Formula	Symmetry	Case	Theory	Volume [Å³ per atom]	experiment
TaW₈	I4/mmm, #139	-	r²SCAN	16.2	-
SrAg₂GeS₄	Pmn2₁, #31	(100) biaxial strain, ε = +3%	HSE	25.4	-
GaTaO4	P21212	-	GGA-PBEsol	10.8	-
C₁₀H₁₀Cl₄N₂Pt	C2/m, #12	-	r2SCAN+rVV10	11.3	volume = 11.74 Å³/atom (173 K, diffraction)
VRhAu	I4mm, #107	-	r²SCAN	14.9	-
sodium yttrium oxide (NaYO₂)	R-3m, #166	-	r²SCAN	13.7	NaYO2 (C2/c): volume = 13.62 Å³/atom (diffraction)
Pd₂AgSn	Pmmm, #47	-	PET-MAD-S 1.6 (machine-learned potential)	16.9	-
AuAg	R-3m	-	WC	17.1	-